Simulation summary

| Compound | Functional | Average volume per atom [A^3/atom] | experiment |
|---|---|---|---|
| hexagonal ZnS | r²SCAN+rVV10 | 19.4 | volume 19.81 Å³/atom (diffraction) |